Calculated properties

SrRu2Ga5 (Immm) by DFT (r2SCAN) => volume 19 Å3/atom
Sr6Bi2PSe (P21/c) by r2SCAN+rVV10 => volume 37 Å3/atom
Co₄PtAl₅ (P4/mmm, tetragonal) by DFT (r2SCAN) => volume 12 Å3/atom
Rb₂Mg₅As₄ (Cmcm, orthorhombic) by r2SCAN+rVV10 => volume 25 Å3/atom
Ba₂RhAuN (P4/mmm, tetragonal) by r2SCAN+rVV10 => volume 24 Å3/atom
SrNi4In6 (I-42m) by DFT (r2SCAN) => volume 20 Å3/atom
Pd₂PtAu₂ (C2/m, monoclinic) by DFT (r2SCAN) => volume 16 Å3/atom
LiW₆CCl₁₈ (P1, triclinic) by r2SCAN+U => volume 25 Å3/atom
Ba3La4Te8 (C2/m) by r2SCAN+rVV10 => volume 40 Å3/atom
Li4AmSb2 (R-3m) by DFT (r2SCAN) => volume 22 Å3/atom
Ta₂PtSe₄S₂ (C2/m, monoclinic) by r2SCAN+rVV10 => volume 22 Å3/atom
CsErHgS₃ (Cmcm, orthorhombic) by r2SCAN+rVV10 => volume 28 Å3/atom
PdC6N4H8Cl2 (P-1) by r2SCAN+rVV10 => volume 11 Å3/atom; vs experimental value: volume = 11.53 Å³/atom (100 K, diffraction)
Ba₂Cu₅F₁₄ (C2/c, monoclinic) by DFT (r2SCAN) => volume 13 Å3/atom; vs experimental value: volume = 13.23 Å³/atom (diffraction)
Ba4AgIn3 (P4/mmm) by DFT (r2SCAN) => volume 38 Å3/atom
Sr6Sn2O (P21/c) by DFT (r2SCAN) => volume 33 Å3/atom